DFT results

spherocobaltite (cobalt carbonate), v_C^{0}, 30-site supercell; DFT-PBEsol (remark: not the ground state); average outward movement of the atoms coordinating the defect site 0.397 Å; largest displacement magnitude among host-lattice atoms 0.410 Å
ordered PbS0.5Se0.5 [No. 156]; optB88-vdW (remark: doubtful: the gap is so narrow that the bands may be crossed or inverted); calculated energy gap 0.1 eV [experiment: PbS0.5Se0.5 (alloy, Fm-3m): band gap 0.33 eV (300 K)]
PdS6Ta2 [No. 12]; rev-vdW-DF2; mean atomic volume 19 Å³/atom [experiment: volume 19.25 Å³/atom (diffraction)]
ordered Sn0.0625Si0.4375Ge0.5 [No. 119], Sn_Ge^{0} (next to 3 Si and 1 Sn), 32-site supercell; HSEsol; calculated largest spacing between adjacent energy levels near the Fermi level 0.722 eV; calculated ε(lowest unoccupied) − ε(highest occupied) 0.722 eV